rhombohedral Ti7C3N4 (R3m) ((11-20)-plane biaxial strain: -1.5%) was studied in DFT (r2SCAN), where its average volume per atom equals 9.5 Å³ per atom.
orthorhombic HfV3Si8 (Amm2) (uniaxial [001] strain of -0.75%) was studied in DFT (PBE), where its average volume per atom equals 14.0 Å³ per atom.
Within CHGNet 0.3.0 (machine-learned potential), wurtzite CdS (P63mc) (+1.2% biaxial strain in the (11-20) plane) is found to have an average volume per atom of 26.4 Å³ per atom. As measured, unstrained CdS (P63mc) has a volume of 25.12 Å³/atom (diffraction).
rhombohedral PbTiN2 (R-3m) (at p = 6 GPa) was studied in PET-OMat-S (machine-learned potential), where its average volume per atom equals 12.8 Å³ per atom.
monoclinic MgCdZn2O4 (Pm) was studied in DFT (PBE), where its average volume per atom equals 13.4 Å³ per atom.
monoclinic KAg3Se2 (C2/m) ((010)-plane biaxial strain: +0.8%) was studied in PET-MAD-S 1.6 (machine-learned potential), where its average volume per atom equals 24.5 Å³ per atom. As measured, unstrained KAg3Se2 (C2/m) has a volume of 23.98 Å³/atom (diffraction).
MnAuSb (P4/nmm) was studied in DFT (LDA) (remark: not the ground state), where its average volume per atom equals 19.2 Å³ per atom. Experimentally, MnAuSb (F-43m) has a volume of 21.58 Å³/atom (diffraction).
monoclinic CdMnS2 (Cm) (uniaxial [100] strain of +0.8%) was studied in DFT (PBEsol), where its average volume per atom equals 22.9 Å³ per atom.
Within PET-OMAD-S (machine-learned potential), tetragonal ordered Ge0.25Si0.75O2 (P-4) (uniaxial [100] strain of +2%) is found to have an average volume per atom of 15.6 Å³ per atom.
AuCdSn2 (P-3m1) (+1.5% biaxial strain in the (10-10) plane) was studied in DFT (PBEsol), where its average volume per atom equals 24.8 Å³ per atom.
Fe7Co (Im-3m) (-2.4% biaxial strain in the (001) plane) was studied in PET-OMat-S (machine-learned potential), where its average volume per atom equals 11.2 Å³ per atom.
orthorhombic ScNbO4 (Cmmm) (uniaxial [100] strain of -0.75%) was studied in DFT (PBE), where its average volume per atom equals 12.0 Å³ per atom.
trigonal Zn4SSeTe2 (P3m1) was studied in DFT (PBE), where its average volume per atom equals 25.6 Å³ per atom.
Within SevenNet-l3i5 (machine-learned potential), monoclinic MnFe5Co (Cm) is found to have an average volume per atom of 11.4 Å³ per atom.
trigonal AsBNP (P3m1) was studied in revPBE+D3(BJ), where its average volume per atom equals 13.2 Å³ per atom.
TiSiO4 (Cmmm) was studied in DFT (r2SCAN), where its average volume per atom equals 9.1 Å³ per atom.